DFT results

According to DFT (r2SCAN), Hf5Sb2SnZn [Cmcm, #63] has a bulk modulus of 128 GPa. At the DFT (r2SCAN) level, Rb2Sc4O7 [P-31m] shows a bulk modulus of 108 GPa. According to DFT (r2SCAN), In3MgSr4 [R-3m, #166] has a bulk modulus of 28 GPa. At the r2SCAN+rVV10 level, KPtAg [Imma] shows a bulk modulus of 79 GPa. At the DFT (r2SCAN) level, BGe2Ir3Sc3 [P-62m, #189] shows a bulk modulus of 179 GPa. According to DFT (r2SCAN), CuMnBr4 [I-4] has a bulk modulus of 7 GPa. According to DFT (r2SCAN), AlMoSi [P3212, #153] has a bulk modulus of 190 GPa. At the r2SCAN+rVV10 level, BaK2O2 [P-3m1, #164] shows a bulk modulus of 44 GPa. At the DFT (r2SCAN) level, NaNi3O6 [C2/m] shows a bulk modulus of 76 GPa. According to DFT (r2SCAN), Co4FeMn3 [P4/mmm, #123] has a bulk modulus of 205 GPa. According to r2SCAN+rVV10, Ag3La2RbTe8 [P4mm, #99] has a bulk modulus of 37 GPa. At the r2SCAN+rVV10 level, 3R-MoS2 [R3m] shows a bulk modulus of 58 GPa. Experiment gives it a bulk modulus of 49 GPa (3-layer polytype, powder, 300 K, synchrotron X-ray diffraction). According to DFT (r2SCAN), GeO6TeZn [P312, #149] has a bulk modulus of 154 GPa. According to r2SCAN+D4, rhombohedral Sb2Se3 [R-3m, #166] has a bulk modulus of 33 GPa. In experiments on Sb2Se3 (Pnma), the bulk modulus is 30 GPa (powder, pressure-volume equation of state). At the r2SCAN+U level, Magnéli phase O9V5 shows a bulk modulus of 194 GPa. At the DFT (r2SCAN) level, Co5FeMn6 [Immm, #71] shows a bulk modulus of 171 GPa. According to r2SCAN+rVV10, Ag2GaInTe4 [I-4, #82] has a bulk modulus of 47 GPa. At the DFT (r2SCAN) level, As4Os [C2/m, #12] shows a bulk modulus of 127 GPa. According to r2SCAN+rVV10, stannite Cu2CdSnSe4 [I-42m] has a bulk modulus of 64 GPa. According to DFT (r2SCAN), Mg2O4Pt [Imma, #74] has a bulk modulus of 156 GPa. At the r2SCAN+rVV10 level, K2PdS2 [Immm] shows a bulk modulus of 41 GPa. According to DFT (r2SCAN), AgGaSe3Zn [C2221, #20] has a bulk modulus of 61 GPa. According to r2SCAN+rVV10, BaCaSn [Pnma] has a bulk modulus of 31 GPa. According to DFT (r2SCAN), As2Ba2O2Zn3 [I4/mmm, #139] has a bulk modulus of 70 GPa. According to DFT (r2SCAN), beta-Ta [P42/mnm] has a bulk modulus of 205 GPa. In experiments on Ta (bcc, Im-3m), the bulk modulus is 194 GPa (ultrasonic). At the DFT (r2SCAN) level, Al5Mn3 [P4/mmm, #123] shows a bulk modulus of 111 GPa. According to DFT (r2SCAN), AsNb9O25 [C2, #5] has a bulk modulus of 163 GPa. At the r2SCAN+rVV10 level, CdGa4SSb4 [R3m, #160] shows a bulk modulus of 56 GPa. According to DFT (r2SCAN), Li4Nb3TeO12 [P1] has a bulk modulus of 117 GPa. At the DFT (r2SCAN) level, alpha-NbO2 [I41/a, #88] shows a bulk modulus of 237 GPa. As measured, it has a bulk modulus of 234.19 GPa (tetragonal, 296 K, isothermal, Hill average from single-crystal constants, ultrasonic pulse). According to DFT (r2SCAN), Al2Mg3N4 [C2/c, #15] has a bulk modulus of 140 GPa. According to r2SCAN+rVV10, Zr4Co2In5 [P2/m] has a bulk modulus of 104 GPa.